Simulation summary

HSE06 hybrid DFT run on alpha-Mg₃N₂, Pd_Mg defect, 1 in every 24 substituted finished: calculated largest spacing between adjacent energy levels near the Fermi level = 1.282 eV, calculated energy gap between occupied and unoccupied states = 1.282 eV [measured: undoped Mg3N2 (Ia-3): band gap 2.8 eV]
r2SCAN meta-GGA run on Sc₂AsSb (P4/mmm, no. 123), (1 1 0)-oriented surface, 8.4 Å slab finished: mean nearest-neighbor separation = 2.771 Å, vertical distance between the film's topmost and bottommost nuclei = 6.215 Å, min. internuclear distance = 2.639 Å
DFT (PBEsol) run on KNaGe₂As₂ (P3m1, no. 156) finished: V/N = 25.0 Å3/atom
r2SCAN+rVV10 run on GaB₂N₃ (Amm2, no. 38) (remark: doubtful: the cell and its end members may not have kept one structure) finished: ΔE_mix vs. P6̄m2 BN and P6̄m2 GaN = 99.39 meV per atom
SCAN+rVV10 run on Na₂ScSbTe₄ (P2/m, no. 10), Sn_Sb defect, 1 in every 4 substituted (remark: doubtful: it includes the strain energy of another functional's geometry) finished: ΔE_sub = 0.04 eV
r2SCAN meta-GGA run on YbAl₃, film, in (311) orientation,, thickness t ≈ 8 Å finished: work function = 3.47 eV
HSE06 hybrid DFT run on ThCoSb (F4̄3m, no. 216), Pt_Co defect, 1 in every 8 substituted finished: calculated largest spacing between adjacent energy levels near the Fermi level = 1.077 eV, calculated energy gap between occupied and unoccupied states = 0.000 eV
SG4 run on Cu₃Ni₃Sb₂ (Fmmm, no. 69) finished: electronic density of states near the Fermi level (within about 0.4 eV) = 0.606 states/eV per atom
DFT (PBEsol) run on Ta₃Mo (Immm, no. 71), (0 1 0)-oriented surface, 9.2 Å slab finished: γ_surf = 2.74 J m-2
r2SCAN meta-GGA run on BaCaTe₄ (P4/nbm, no. 125), (1 0 0)-oriented surface, 13.8 Å slab finished: E_vac − E_VBM = 4.71 eV
LAK run on Hf₂VGe₂ (P4/mbm, no. 127) finished: calculated VBM–CBM gap = 0.00 eV
HSEsol run on β-Cu2V2O7 (C2/c) (remark: not the ground state) finished: calculated VBM–CBM gap = 2.97 eV [measured: optical gap 1.91 eV (at 0.11 GPa, at room temperature, by optical absorption, on a single crystal)]
DFT-LDA run on CaZnSiGeN₄ (I4̄, no. 82) finished: V/N = 11.6 Å3/atom
WC run on CoAg₂Cu₃ (P3̄m1, no. 164), (112̄0)-oriented surface, 8.0 Å slab finished: electronic density of states near the Fermi level (within about 0.2 eV) = 0.635 states/eV per atom, spin polarization P close to the Fermi level = -38.42 %, largest local magnetic moment (spin contribution) = 1.806 Bohr magnetons
DFT (PBEsol) run on CdO (P6₃/m, no. 176) (remark: doubtful: the gap is so narrow that the bands may be crossed or inverted) finished: calculated VBM–CBM gap = 0.12 eV [measured: CdO (Fm-3m): optical gap 2.2 eV]
DFT (PBEsol) run on Si₄CGe₃ (P4̄m2, no. 115) finished: electronic density of states near the Fermi level (within about 0.4 eV) = 0.125 states/eV per atom
r2SCAN+D3(BJ) run on V2Se (P4/nmm), I substituting for Se, 1 in 8 finished: ΔE_sub = 1.67 eV
v2-sregTM run on Zr₄Ru (I4/m, no. 87), (1 0 1)-oriented surface, 12.1 Å slab finished: work function = 3.28 eV
HISS run on Li₂CuSn₂, film, in (001) orientation,, thickness t ≈ 10 Å finished: work function = 3.99 eV
r2SCAN+SOC run on La₃Ga₃Al₈ (Immm, no. 71), Ge_Ga defect (12-fold site), 1 in every 9 substituted finished: electronic density of states near the Fermi level (within about 0.4 eV) = 0.347 states/eV per atom
r2SCAN meta-GGA run on In₃AlN₂P₂ (P3m1, no. 156), neutral v_P defect (next to 3 Al and 1 In), 32-site supercell finished: electronic density of states near the Fermi level (within about 0.4 eV) = 0.125 states/eV per atom
HSE03 run on CoPd5 (Cmmm), (100) surface, 3.8 Å film finished: electronic density of states near the Fermi level (within about 0.2 eV) = 0.483 states/eV per atom, spin polarization P close to the Fermi level = -40.62 %, largest local magnetic moment (spin contribution) = 2.571 Bohr magnetons
MS1 run on La₂PbI₂ (P3̄m1, no. 164), neutral Pb_La defect, 35-site supercell finished: calculated largest spacing between adjacent energy levels near the Fermi level = 0.396 eV, calculated energy gap between occupied and unoccupied states = 0.000 eV
DFT-LDA run on YZnRhGe₂ (I4̄m2, no. 119) finished: electronic density of states near the Fermi level (within about 0.4 eV) = 0.437 states/eV per atom
HSE06 hybrid DFT run on VW₂Ge₃Si₃ (I4mm, no. 107), (1 1 0)-oriented surface, 6.8 Å slab finished: calculated VBM–CBM gap = 0.00 eV
DFT (PBEsol) run on TaNb₃V₂C₃ (P3m1, no. 156), neutral Va_C defect (next to 3 Ta and 3 V), 36-site supercell finished: electronic density of states near the Fermi level (within about 0.4 eV) = 0.672 states/eV per atom
r2SCAN meta-GGA run on CaPbTi₂O₆ (Amm2, no. 38), neutral Tiᵢ defect, 40-atom supercell, referenced to the pure elements (remark: doubtful: it includes the strain energy of another functional's geometry) finished: E_f = 2.69 eV
HSE06 hybrid DFT run on Mg2FeTaO6 (R3), neutral O vacancy (site 1 of 2), 40-atom cell (remark: not the ground state) finished: calculated largest spacing between adjacent energy levels near the Fermi level = 1.341 eV, calculated energy gap between occupied and unoccupied states = 0.386 eV, net spin magnetisation per cell = 18 Bohr magnetons, largest local magnetic moment (spin contribution) = 4.142 Bohr magnetons
rVV10 run on Ta₇Se₁₂ (C2/m, no. 12), two-dimensional crystal, number of layers: 2 finished: electronic density of states near the Fermi level (within about 0.2 eV) = 0.522 states/eV per atom
HSE06 hybrid DFT run on PdAu₂Cu₂Zn₂ (C2/m, no. 12), (0 0 1)-oriented surface, 18.8 Å slab (remark: doubtful: it includes the strain energy of another functional's geometry) finished: γ_surf = 1.24 J m-2
SOGGA run on CdHgO₂ (R3̄m, no. 166), (112̄0)-oriented surface, 3.5 Å slab finished: calculated VBM–CBM gap = 1.45 eV
r2SCAN+rVV10+SOC run on Cs₂GeSe₄ (C2/m, no. 12), Rb_Cs defect (site 2 of 2), 1 in every 12 substituted (remark: doubtful: it includes the strain energy of another functional's geometry) finished: ΔE_sub = 0.21 eV